Crystal  Space group  System  measured  Method  Remark  Result
ReSeTe  -  sheet  -  DFT (PBEsol)  -  near-Fermi-level density of states (DOS, window half-width ≈ 0.2 eV) 0.293 states/eV per atom
orthorhombic HfZr2CN2  Imm2  shear strain of +1.8% between the [010] and [100] directions  -  revPBE  -  near-Fermi-level density of states (DOS, window half-width ≈ 0.2 eV) 0.276 states/eV per atom
orthorhombic CoNiSn2 intermetallic  Pmm2  -  -  DFT (LDA)  -  near-Fermi-level density of states (DOS, window half-width ≈ 0.2 eV) 0.634 states/eV per atom; Fermi-surface average of v_F 2.890 10⁵ m/s; spin polarisation in the vicinity of the Fermi level -43.52 %; largest single-site spin moment (m_max) 0.343 μ_B
orthorhombic tantalum tin sulfide TaSnS4  Cmmm  -  -  DFT (PBEsol)  -  near-Fermi-level density of states (DOS, window half-width ≈ 0.2 eV) 0.278 states/eV per atom
stannite Cu2MnSnS4  I-42m  -1.5% biaxial strain in the (100) plane  unstrained Cu2MnSnS4 (I-42m): ordered moment 4.28 μB (single crystal, for Mn, 2 K, single-crystal neutron diffraction)  WC  -  near-Fermi-level density of states (DOS, window half-width ≈ 0.2 eV) 0.111 states/eV per atom; spin polarisation in the vicinity of the Fermi level 15.40 %; largest single-site spin moment (m_max) 4.223 μ_B
AlSn  P-6m2  -3% uniaxial strain along [0001]  -  DFT (PBE)  -  near-Fermi-level density of states (DOS, window half-width ≈ 0.2 eV) 0.379 states/eV per atom; σ (uniaxial, tension positive) -3.032 GPa
RuCuAl4  P4/mmm  +4.5% shear strain between [100] and [001]  -  DFT (PBEsol)  -  near-Fermi-level density of states (DOS, window half-width ≈ 0.2 eV) 0.345 states/eV per atom; ΔE vs. the undeformed cell 4.662 meV per atom; shearing stress 2.042 GPa
Cr2Se3  R-3  +0.75% uniaxial strain along [0001]  unstrained Cr2Se3 (R-3): ordered moment 2.6 μB (for Cr, 6.5 K, quoted from the magnetic structure study of Adachi et al.)  DFT (LDA)  -  near-Fermi-level density of states (DOS, window half-width ≈ 0.2 eV) 0.170 states/eV per atom; largest single-site spin moment (m_max) 2.957 μ_B
Ga3AlPBi3  Cm  -  -  AM05  doubtful  near-Fermi-level density of states (DOS, window half-width ≈ 0.2 eV) 0.065 states/eV per atom
tetragonal Sc2PBr3  P4/mmm  -  -  revPBE  -  near-Fermi-level density of states (DOS, window half-width ≈ 0.2 eV) 0.367 states/eV per atom
hexagonal molybdenum rhenium selenide MoReSe4  P-6m2  constrained to the MoReS4 lattice  -  DFT (LDA)  -  near-Fermi-level density of states (DOS, window half-width ≈ 0.2 eV) 0.461 states/eV per atom
trigonal WZrSeTe3  P3m1  -  -  rev-vdW-DF2  -  near-Fermi-level density of states (DOS, window half-width ≈ 0.2 eV) 0.334 states/eV per atom
orthorhombic tungsten titanium nitride WTiN  Pmn2_1  -  -  DFT (PBE)  -  near-Fermi-level density of states (DOS, window half-width ≈ 0.2 eV) 0.494 states/eV per atom
monoclinic ruthenium platinum nickel germanide RuPtNi2Ge4  Pm  -  -  DFT (LDA)  -  near-Fermi-level density of states (DOS, window half-width ≈ 0.2 eV) 0.357 states/eV per atom
orthorhombic NbSi2C2Sn  Imm2  under 3 GPa pressure  -  DFT (r2SCAN)  -  near-Fermi-level density of states (DOS, window half-width ≈ 0.2 eV) 0.412 states/eV per atom
Cs2AuPI6  P4/mmm  -  -  r2SCAN+D3(BJ)  doubtful: the k-mesh, or the interpolation on it, may be too coarse  near-Fermi-level density of states (DOS, window half-width ≈ 0.2 eV) 0.155 states/eV per atom
SrPt2  Fd-3m  -  -  DFT (PBE)  -  near-Fermi-level density of states (DOS, window half-width ≈ 0.2 eV) 0.681 states/eV per atom
LiMo3S6  P-3m1  at 4.5 GPa  -  GFN1-xTB (tight binding)  -  near-Fermi-level density of states (DOS, window half-width ≈ 0.2 eV) 0.610 states/eV per atom
trigonal Cd3SeTe2  P-3m1  under 3 GPa pressure  -  PW91  doubtful  near-Fermi-level density of states (DOS, window half-width ≈ 0.2 eV) 0.326 states/eV per atom
La2NP  R-3m  -4.5% biaxial strain in the (0001) plane, other dimensions held  -  DFT (PBEsol)  doubtful  near-Fermi-level density of states (DOS, window half-width ≈ 0.2 eV) 0.206 states/eV per atom
hexagonal Mg2AsTe2  P6_3/mmc  under 1.5 GPa pressure  -  DFT (PBE)  -  near-Fermi-level density of states (DOS, window half-width ≈ 0.2 eV) 0.640 states/eV per atom
Ti2CSn MAX phase  -  -  -  DFT (PBEsol)  -  near-Fermi-level density of states (DOS, window half-width ≈ 0.2 eV) 0.444 states/eV per atom
MnNiB2P2  Pm  -2.4% biaxial strain in the (010) plane  -  DFT (PBEsol)  -  near-Fermi-level density of states (DOS, window half-width ≈ 0.2 eV) 0.452 states/eV per atom; spin polarisation in the vicinity of the Fermi level -2.43 %; largest single-site spin moment (m_max) 1.411 μ_B; ΔE vs. the undeformed cell 13.39 meV per atom; mean in-plane stress (negative in compression) -8.377 GPa
HfZr3N4  C2/m  +2.4% uniaxial strain along [010], other dimensions held  -  LDA (VWN)  -  near-Fermi-level density of states (DOS, window half-width ≈ 0.2 eV) 0.326 states/eV per atom